Simulation summary

iron pyrite (FeS2), with r2SCAN cell and atomic positions
functional: PBEsol
remark: on the structure from r²SCAN
optical dielectric constant: 21.0
lab value: electronic permittivity = 21.32 (infrared reflectivity oscillator fit)

rocksalt BaS
functional: r2SCAN
optical dielectric constant: 4.38
lab value: electronic permittivity = 4.64 (rock-salt)

CoBr2 (P-3m1)
functional: revPBE+D3
remark: D3 may have made this false
optical dielectric constant: 8.00

berndtite (S2Sn) (P-3m1)
functional: r2SCAN+D3
optical dielectric constant: 6.72
lab value: electronic permittivity = 5.7 (along c)

orthorhombic BiO4Ta
functional: B3LYP
optical dielectric constant: 4.89

rocksalt ILi, cell and ions relaxed in r2SCAN+rVV10
functional: r2SCAN with spin-orbit coupling, by independent particles and with the shift to HSE06's gap
optical dielectric constant: 4.10
lab value: electronic permittivity = 3.8

wurtzite OZn (P6_3mc)
functional: r2SCAN0
optical dielectric constant: 3.53
lab value: electronic permittivity = 3.7 (wurtzite, 298 K)

rocksalt CaSe
functional: revPBE+D3
optical dielectric constant: 5.68
lab value: electronic permittivity = 5.1 (rock-salt)